formula, space group, case, lab value, functional, result
InGaZnO4, R3m, -2% biaxial strain in the (0001) plane, -, vdW-DF-C09, volume 11.7 Å³ per atom
epsilon-InSe, P-6m2, -, "band gap 1.31 eV (4 K, near-band-edge photoluminescence peak)", r2SCANh, calculated band gap 1.29 eV